DFT results

## Cd4NiLa2Ge2 (I4/mmm)
vdW-DF2 results
volume: 26.5 Å³ per atom

## In4SiO8 (C2/m)
DFT-r2SCAN results
volume: 13.0 Å³ per atom

## MgIrSn2 (Cmcm)
DFT-PBEsol results
volume: 20.2 Å³ per atom

## RuTiSi (Pnma), +1% [010] uniaxial strain
DFT-HSE06 results
volume: 14.3 Å³ per atom
expt.: unstrained RuTiSi (Ima2): volume 14.16 Å³/atom (diffraction)